MnRhPt6 (space group I4/mmm) | DFT (LDA) (remark: doubtful: it includes the strain energy of another functional's geometry) | formation energy: -0.13 eV per atom
Co5Pt4Ni (space group Pmmm) | DFT (PBEsol) | net magnetic moment: 1.11 μB per atom
Sc2Si4O11 (space group P-1), +0.8% uniaxial strain along [100] | evGW@r2SCAN | calculated band gap: 8.28 eV
yttrium dicarbide (space group C2/m) | DFT (PBEsol) | lattice constant a: 5.101 Å | lattice constant b: 5.028 Å | lattice constant c: 6.109 Å | density: 4.864 g/cm³ | mean distance to the nearest neighbour: 1.683 Å | β of the conventional cell: 100.1 ° [experiment: YC2 (tetragonal, I4/mmm): density = 4.53 g/cm³]
Cs4RbCuSb2 (space group R-3m) | DFT (LDA) | calculated smallest direct gap: 0.635 eV
AgNi2IO6 (space group R3) | PET-OMat-S (machine-learned potential) (remark: not the ground state) | shear modulus (Hill average): 37.10 GPa | Young's modulus (Hill average): 100.9 GPa | elastic constant C11: 200.5 GPa | elastic constant C12: 107.4 GPa | elastic constant C13: 75.18 GPa | elastic constant C33: 169.1 GPa
Be2Mg3Se2Te3 (space group R3m), +1% biaxial strain in the (0001) plane | DFT (r2SCAN) | hole mass (harmonic mean over directions): 0.505 m_e | energy relative to the unstrained cell: 1.442 meV/atom | mean in-plane stress, positive in tension: 0.865 GPa
Al4PAsSb2 (space group I-42m) | evGW0@r2SCAN | calculated band gap: 1.72 eV
CsGeH (space group P21/m) | DFT (PBEsol) | transverse speed of sound in a polycrystal: 1.276 km/s | elastic Debye temperature: 141.4 K
anatase TiO2 (space group I41/amd), -1% biaxial strain in the (001) plane | GW (G₀W₀@PBE) | calculated smallest direct gap: 4.048 eV [experiment: unstrained TiO2 (anatase, I41/amd): smallest direct gap = 3.98 eV (experiment quoted from earlier work)]
InTe2 (space group P63/mmc) | DFT (LDA) (remark: doubtful: it includes the strain energy of another functional's geometry) | energy relative to the Cmcm structure: 130.9 meV/atom
Hf2ZnAl (space group Pmmm) | SOGGA | volume: 17.7 Å³ per atom